Simulation summary

rhombohedral molybdenum mononitride (R3m) by r²SCAN-L => cell volume per atom 10.1 A^3/atom [experiment: MoN (P63mc): volume 10.01 Å³/atom (diffraction)]
tetragonal TaTiGe (I4/mmm) by PBEsol => cell volume per atom 15.9 A^3/atom